Calculated properties

## C4H4BrN2NaO3 (C2/c), C vacancy, site 8f at 0.21 0.05 0.67
r2SCAN+rVV10 with HSE06 band edges results
(2+/0) thermodynamic transition level above the valence band edge: 0.13 eV
(2+/0) thermodynamic transition level below the conduction band edge: 4.34 eV
(0/-) thermodynamic transition level above the valence band edge: 4.36 eV
(0/-) thermodynamic transition level below the conduction band edge: 0.11 eV

## AlAg2BS4 (I-4), Al monovacancy (VAl)
r2SCAN with HSE06 band edges results
no. of unpaired electrons for defect charge +1: 0.00
no. of unpaired electrons for defect charge 0: 1
no. of unpaired electrons for defect charge -1: 0.00
no. of unpaired electrons for defect charge -2: 1
no. of unpaired electrons for defect charge -3: 0.00

## Zr5Ti7O24 (Pc), interstitial H
DD-RSH-CAM results
(+/0) thermodynamic transition level above the valence band edge: 4.32 eV
(+/0) thermodynamic transition level below the conduction band edge: 1.46 eV

## Cu2SiS3 (Cmc21), interstitial H
HSE06 hybrid DFT results
(+/-) thermodynamic transition level above the valence band edge: 0.91 eV
(+/-) thermodynamic transition level below the conduction band edge: 1.55 eV

## Cu7LaO12(211) surface (Im-3), terminated by O over O and O
r2SCAN meta-GGA results
workfunction: 6.98 eV

## ZnCu2SiTe2S2(110) surface (C2), terminated by a half-occupied layer of Zn over S, from the bulk band edges
HSE06 hybrid DFT results
EA: 4.13 eV

## Ca0.5Ni0.5Nb2O6 (Pbcn), random mixed crystal
r2SCAN+U results
mean first-shell distance R for Ni–O pairs: 2.11 Å
mean first-shell distance R for Ca–O pairs: 2.30 Å

## C8H12Br2O4 (P2_1/c), H monovacancy (VH), Wyckoff position 4e at (0.31, 0.06, 0.48), chemical potentials fixed by the host's decomposition products
r2SCAN+rVV10 with HSE06 band edges results
defect formation energy at mid-gap: 1.53 eV

## Al2Cu2Te3S (C2), Al monovacancy (VAl), at the defect's most favorable μ limit
r2SCAN+rVV10 with HSE06 band edges results
remark: further charges may be stable
defect formation energy at mid-gap: 1.63 eV

## zinc-blende AlAs, migration of the In interstitial, charge state +3
r2SCAN meta-GGA results
Em (3D): 1.55 eV

## chalcopyrite GaAlAs2 (I-42d), C on As's site, in the growth that favours it most
r2SCAN with HSE06 band edges results
defect formation energy at mid-gap: 1.20 eV

## AgZn2GaO4 (I-42m), O vacancy, in equilibrium with the phases into which the crystal would decompose
r2SCAN with HSE06 band edges results
remark: further charges may be stable
formation energy (charge +2, Fermi level at VBM): 0.81 eV
formation energy (charge 0, Fermi level at VBM): 2.36 eV

## Ga2MgSiN4 (I-42m), Al incorporated on the Si sublattice (AlSi)
HSE06 hybrid DFT results
(0/-) thermodynamic transition level above the valence band edge: 0.63 eV
(0/-) thermodynamic transition level below the conduction band edge: 3.56 eV

## AlInSb2 (R3m), Mg incorporated on the In sublattice (MgIn)
DD-RSH-CAM results
(0/-) thermodynamic transition level above the valence band edge: 0.03 eV
(0/-) thermodynamic transition level below the conduction band edge: 1.20 eV

## C (Fd-3m), Ge on C's site next to interstitial C
HSE06 hybrid DFT results
remark: shallow levels aren't counted
maximum stable defect charge q: 1 e

## NbTaC2(10-14) surface (R-3m), terminated by NbTaC2 over NbTaC2
r2SCAN meta-GGA results
surface energy γ: 1.62 J m-2

## Nb3In2F9(001) surface (C2/m), terminated by 2 In over 5 F
r2SCAN meta-GGA results
half the trace of the surface stress tensor (tensile positive): 0.2 N/m

## SnZrPd2(111) surface (Fm-3m), terminated by a half-occupied layer of Sn over Pd
r2SCAN meta-GGA results
outward relaxation of surface Sn atoms relative to the slab center: -0.24 Å

## Ca8SrSb6(10-10) surface (R-3), terminated by Ca8SrSb6 over Ca8SrSb6, from the bulk band edges
HSE06 hybrid DFT results
VBM depth below vacuum: 3.99 eV

## ZrHfO4 (Pc), W-Sc pair (WHf–ScHf), chemically ordered alloy
HSE06 hybrid DFT results
remark: some electrons of Sc_Hf–W_Hf(-5) may be the host's own; some electrons of W_Hf(-4) may be the host's own
pairing energy (energy cost of separating the pair) for (Sc_Hf–W_Hf)′′′′′ from Sc_Hf′ + W_Hf′′′′: -0.43 eV

## Zn2CaP2(10-12) surface (P-3m1), terminated by a half-occupied layer of Ca over Zn, from the bulk band edges
r2SCAN meta-GGA results
VBM depth below vacuum: 3.41 eV
observed: Zn2CaP2 (P-3m1): ionisation energy 5 eV (powder, photoelectron yield spectroscopy)

## Bi4O7 (P-1), (100) surface, ending in half a plane of Bi2O2 over BiO2, from the bulk band edges
HSE06 hybrid DFT results
EA: 3.23 eV

## C32H22Cd2N6O14 (P-1)
r2SCAN+rVV10 results
layer exfoliation energy: 17.2 meV/Å^2
E_exfoliation: 19 meV per atom
single-layer ionisation potential: 7.11 eV
monolayer electron affinity χ: 4.22 eV

## Sn5S6(131) surface (C2/m), terminated by Sn5S6 over Sn5S6
r2SCAN+rVV10 results
half the trace of the surface stress tensor (tensile positive): -0.6 N/m